Simulation summary

r2SCAN gives tetragonal magnesium tin sulfide Mg2SnS4 in I-4 a volume of 25 Å³ per atom.
r2SCAN gives La4RhGe2 in I-42d a volume of 28 Å³ per atom.
r2SCAN gives trigonal sodium scandium fluoride NaScF4 in P3 a volume of 11 Å³ per atom. Experiment gives NaScF4 (P31) a volume of 12.50 Å³/atom (293 K, diffraction).
r2SCAN gives orthorhombic EuBrF in Pnma a volume of 23 Å³ per atom.
r²SCAN+rVV10 predicts that tetragonal AgPb2BS4 in I-42m has a volume of 21 Å³ per atom.
r²SCAN+rVV10 gives tetragonal beryllium fluoride BeF2 in P4_12_12 a volume of 11 Å³ per atom. When BeF2 (P6222) is measured, the volume is 12.43 Å³/atom (diffraction).
r²SCAN+rVV10 predicts that monoclinic VIBr2 in C2/c has a volume of 30 Å³ per atom.
r²SCAN+rVV10 gives ZrCl4 in P2/c a volume of 27 Å³ per atom. As measured, it has a volume of 27.82 Å³/atom (diffraction).
HSE06 predicts that NaBeP in P63/mmc has a volume of 17 Å³ per atom.
PBE predicts that tetragonal intermetallic Er2Yb2Mg3 in I4/mmm has a volume of 29 Å³ per atom.
r2SCAN gives orthorhombic iron tin sulfide Fe2SnS4 in Cmmm a volume of 21 Å³ per atom.
r2SCAN gives Li2BeH4 in R-3 a volume of 13 Å³ per atom. As measured, Li2BeH4 (P21/c) has a volume of 8.76 Å³/atom (293 K, diffraction).